According to DFT (PBEsol), the (010) surface of CuInS2 (Pna21) (15.5 Å film) has a computed minimum direct band gap of 0.462 eV. As measured, bulk CuInS2 (chalcopyrite, I-42d) has a band gap of 1.55 eV (single crystal, optical absorption). At the r2SCAN meta-GGA level, monoclinic LaNiPt2 (C2/m) shows a density of states N(E) averaged over approximately E_F ± 0.4 eV of 0.657 states/eV per atom, a spin polarisation near the Fermi level of -18.50 % and a largest on-site spin moment of 0.527 Bohr magnetons.